First-principles data

| Crystal | Space group | System | experiment | Functional | Remark | Result |
|---|---|---|---|---|---|---|
| MoSiC2 | P63mc | +1% uniaxial strain along [0001] | - | GGA-PBEsol | - | mean transverse strain -0.250 % |
| ordered W<sub>0.5</sub>Mo<sub>0.5</sub>S<sub>0.75</sub>Se<sub>1.25</sub> | Pm, #6 | under biaxial strain of +2.4% in the (001) plane, other dimensions fixed | - | GFN1-xTB (tight binding) | - | hole mass (harmonic mean over directions) 1.013 m_e; energy relative to the unstrained cell 12.06 meV/atom; mean in-plane stress, positive in tension 4.187 GPa |
| body-centered cubic Ba | - | - | volume 63.44 Å³/atom (300 K, diffraction) | r²SCAN | - | volume 64.8 Å³/atom |
| ordered W<sub>0.75</sub>Mo<sub>0.25</sub>S<sub>0.5</sub>Se<sub>1.5</sub> | Pm, #6 | +3% axial strain in the [010] direction | - | GFN1-xTB (tight binding) | - | energy relative to the unstrained cell 8.043 meV/atom; uniaxial stress, positive in tension 4.482 GPa |
| MoW<sub>2</sub>Si<sub>6</sub> | C222, #21 | under biaxial strain of +3% in the (001) plane, other dimensions fixed | - | PET-OMAD-S (machine-learned potential) | - | lowest optical phonon at the zone centre (negative if imaginary) 132.8 cm⁻¹ |
| cuprite (Cu<sub>2</sub>O) | - | under biaxial strain of +2.4% in the (110) plane, other dimensions fixed | - | rigid-ion Morse (force field) | - | lowest optical phonon at the zone centre (negative if imaginary) 53.95 cm⁻¹ |
| SnCd<sub>4</sub>S<sub>3</sub>Te<sub>2</sub> | I4mm, #107 | - | - | GGA-PBE | - | volume 25.2 Å³/atom |
| fluorite-type CoSi<sub>2</sub> | Fm-3m, #225 | -1% biaxial strain parallel to (111) | - | LDA | - | density of states within about 0.2 eV of the Fermi level 0.336 states/eV per atom; mean Fermi velocity 7.596 10⁵ m/s; energy relative to the unstrained cell 3.020 meV/atom; mean in-plane stress, positive in tension -3.860 GPa |
| ordered Ba<sub>0.5</sub>Sr<sub>0.5</sub>F<sub>2</sub> | P4/nmm, #129 | under biaxial strain of +1% in the (001) plane, other dimensions fixed | - | HSE06@PBE | - | calculated smallest direct gap 8.890 eV |
| WNbTiC<sub>3</sub> | P3m1, #156 | - | - | MACE-MPA-0 (machine-learned potential) | - | volume 10.6 Å³/atom |
| GeCTe4 | Cc | - | - | GGA-PBE | - | formation energy 0.47 eV/atom |
| Hg<sub>2</sub>Cd<sub>4</sub>SSe<sub>5</sub> | P3m1, #156 | - | - | PBE+D3 | without LO-TO splitting | highest zone-center phonon 255 cm-1 |
| Nb<sub>2</sub>TaZrN<sub>4</sub> | P-6m2, #187 | +3% axial strain in the [0001] direction | - | r²SCAN | - | mean transverse strain -0.539 % |
| Ni<sub>6</sub>PtMn | Fm-3m, #225 | -1.2% biaxial strain parallel to (111) | - | GGA-PBEsol | - | density of states within about 0.2 eV of the Fermi level 1.198 states/eV per atom; spin polarisation near the Fermi level -37.40 %; largest spin moment on one atom 3.387 μB; energy relative to the unstrained cell 5.117 meV/atom; mean in-plane stress, positive in tension -5.934 GPa |
| Bi<sub>2</sub>S<sub>3</sub> | R-3m, #166 | -0.75% biaxial strain parallel to (0001) | - | rev-vdW-DF2 | without LO-TO splitting | highest zone-center phonon 263 cm-1 |
| Cd3ZnSe4 | P3m1 | - | - | rev-vdW-DF2 | without LO-TO splitting | highest zone-center phonon 205 cm-1 |